[AM05] Ti2Ir2Zn (P4/mbm, tetragonal): mean density of states in a window of roughly ±0.2 eV centred on E_F = 0.759 states/eV per atom
[TPSS] Cr2Rh3 (I4/mmm): mean density of states in a window of roughly ±0.2 eV centred on E_F = 0.980 states/eV per atom
[PBEsol] W2Zr3C5 (R-3m, rhombohedral): mean density of states in a window of roughly ±0.2 eV centred on E_F = 0.312 states/eV per atom
[rVV10] WSTe (P2/m, monoclinic), on the lattice of TiSTe: mean density of states in a window of roughly ±0.2 eV centred on E_F = 0.534 states/eV per atom, Hill shear modulus = 23.48 GPa, polycrystalline Young's modulus (Hill) = 56.94 GPa, ν (Hill average) = 0.212
[HSE06] La2Ni2SnSiN2 (P4mm, tetragonal): mean density of states in a window of roughly ±0.2 eV centred on E_F = 0.354 states/eV per atom, Hill shear modulus = 56.09 GPa, polycrystalline Young's modulus (Hill) = 147.0 GPa, elastic stiffness c11 = 168.6 GPa, elastic stiffness c12 = 105.9 GPa, elastic stiffness c13 = 96.03 GPa
[HISS] Mn2Au4Ag3 (C2/m, monoclinic): mean density of states in a window of roughly ±0.2 eV centred on E_F = 0.223 states/eV per atom, spin polarisation in the vicinity of the Fermi level = -11.29 %, max. atomic spin moment m_s = 4.638 μB
[PBEsol+SOC] WNi7 (Fm-3m, cubic): mean density of states in a window of roughly ±0.2 eV centred on E_F = 1.162 states/eV per atom, max. atomic spin moment m_s = 0.269 μB, maximum magnitude of the site-projected orbital moment = 0.033 μB
[r2SCAN] TiCo2IrSi5 (P3m1, trigonal), -0.5% biaxial strain in the (0001) plane: mean density of states in a window of roughly ±0.2 eV centred on E_F = 0.492 states/eV per atom, energy relative to the unstrained structure = 0.705 meV/atom, average in-plane stress (tensile positive) = -1.213 GPa
[PBEsol] Nb4InAlC2 (P-6m2, hexagonal): mean density of states in a window of roughly ±0.2 eV centred on E_F = 0.429 states/eV per atom
[OFR2] V5Ge (P-62m, hexagonal): mean density of states in a window of roughly ±0.2 eV centred on E_F = 1.131 states/eV per atom
[r2SCAN] TiSn2TaO6 (Fm-3m, cubic): mean density of states in a window of roughly ±0.2 eV centred on E_F = 0.349 states/eV per atom
[PBEsol] Fe2AlB2 MAB phase, +0.8% biaxial strain in the (001) plane: mean density of states in a window of roughly ±0.2 eV centred on E_F = 0.532 states/eV per atom, spin polarisation in the vicinity of the Fermi level = -11.43 %, max. atomic spin moment m_s = 1.176 μB, energy relative to the unstrained structure = 1.660 meV/atom, average in-plane stress (tensile positive) = 3.623 GPa; vs expt.: unstrained Fe2AlB2 (Cmmm): ordered moment = 1.19 μB (powder, for Fe, 2 K, saturation magnetization per Fe atom)
[TM] Ca2Cu3AlSn4 (P-4m2, tetragonal): mean density of states in a window of roughly ±0.2 eV centred on E_F = 0.262 states/eV per atom
[AM05] PbZnTe2 (R-3m, rhombohedral), at 1 GPa: mean density of states in a window of roughly ±0.2 eV centred on E_F = 0.204 states/eV per atom, ⟨v_F⟩ = 5.639 10⁵ m/s
[HISS] CuCo3Ni2 (Amm2, orthorhombic): mean density of states in a window of roughly ±0.2 eV centred on E_F = 0.279 states/eV per atom, spin polarisation in the vicinity of the Fermi level = -28.37 %, max. atomic spin moment m_s = 2.226 μB
[HSE06] WRh3 (P63/mmc, hexagonal): mean density of states in a window of roughly ±0.2 eV centred on E_F = 0.474 states/eV per atom
[PBEsol] Mo2NiCo (P4/mmm, tetragonal) (remark: doubtful): mean density of states in a window of roughly ±0.2 eV centred on E_F = 0.885 states/eV per atom, ⟨v_F⟩ = 3.320 10⁵ m/s, Hill shear modulus = 120.5 GPa, polycrystalline Young's modulus (Hill) = 315.1 GPa, elastic stiffness c11 = 361.4 GPa, elastic stiffness c12 = 264.3 GPa
[PBEsol] Ta3Os (Pm-3n): mean density of states in a window of roughly ±0.2 eV centred on E_F = 0.579 states/eV per atom, Hill shear modulus = 118.1 GPa, polycrystalline Young's modulus (Hill) = 308.9 GPa, elastic stiffness c11 = 515.8 GPa, elastic stiffness c12 = 144.3 GPa, elastic stiffness c44 = 86.50 GPa
[HSE06] BaPtGe2 (R-3m, rhombohedral): mean density of states in a window of roughly ±0.2 eV centred on E_F = 0.280 states/eV per atom, ⟨v_F⟩ = 8.058 10⁵ m/s
[MS1] NbRh2Fe (P4/mmm, tetragonal): mean density of states in a window of roughly ±0.2 eV centred on E_F = 0.715 states/eV per atom, ⟨v_F⟩ = 3.148 10⁵ m/s, spin polarisation in the vicinity of the Fermi level = -50.35 %, max. atomic spin moment m_s = 2.979 μB
[r2SCAN] Pt2CuAl (P2/m, monoclinic), -1% uniaxial strain along [001]: mean density of states in a window of roughly ±0.2 eV centred on E_F = 0.466 states/eV per atom, ⟨v_F⟩ = 5.291 10⁵ m/s, energy relative to the unstrained structure = 0.638 meV/atom, uniaxial stress (+ tensile, − compressive) = -1.109 GPa
[MGGAC] Zr3TaSn2 (P-3m1, trigonal): mean density of states in a window of roughly ±0.2 eV centred on E_F = 0.574 states/eV per atom
[r2SCAN] Mn2Mo (C2/m, monoclinic) (remark: doubtful): mean density of states in a window of roughly ±0.2 eV centred on E_F = 0.876 states/eV per atom, spin polarisation in the vicinity of the Fermi level = -3.98 %, max. atomic spin moment m_s = 3.390 μB
[WC] MgLa2CoAg (P4/mmm, tetragonal): mean density of states in a window of roughly ±0.2 eV centred on E_F = 0.644 states/eV per atom
[r2SCAN] Ti4Mo3 (Cm, monoclinic): mean density of states in a window of roughly ±0.2 eV centred on E_F = 1.084 states/eV per atom
[r²SCAN+SOC] La2Zn2Cu (C2/m): mean density of states in a window of roughly ±0.2 eV centred on E_F = 0.722 states/eV per atom
[PBEsol] MnNi3 (I4/mmm, tetragonal): mean density of states in a window of roughly ±0.2 eV centred on E_F = 1.344 states/eV per atom, spin polarisation in the vicinity of the Fermi level = 11.87 %, max. atomic spin moment m_s = 2.946 μB; vs expt.: MnNi3 (Pm-3m): ordered moment = 3.18 μB (for Mn, ordered alloy, average Mn moment)
[r2SCAN] Hf4NbCN4 (R3m, rhombohedral), on the lattice of Ti4NbCN4: mean density of states in a window of roughly ±0.2 eV centred on E_F = 0.247 states/eV per atom
[PBEsol] niobium, -1% uniaxial strain along [001]: mean density of states in a window of roughly ±0.2 eV centred on E_F = 1.525 states/eV per atom, ⟨v_F⟩ = 5.604 10⁵ m/s, energy relative to the unstrained structure = 0.758 meV/atom, uniaxial stress (+ tensile, − compressive) = -1.490 GPa
[PBEsol] NiAgGa4 (P4/mmm, tetragonal), -3% uniaxial strain along [001]: mean density of states in a window of roughly ±0.2 eV centred on E_F = 0.332 states/eV per atom, uniaxial stress (+ tensile, − compressive) = -1.507 GPa
[MGGAC] Ti6Al2P (P-62m, hexagonal): mean density of states in a window of roughly ±0.2 eV centred on E_F = 0.628 states/eV per atom
[PBEsol] ZnSiSe (P3m1, trigonal): mean density of states in a window of roughly ±0.2 eV centred on E_F = 0.307 states/eV per atom, ⟨v_F⟩ = 9.100 10⁵ m/s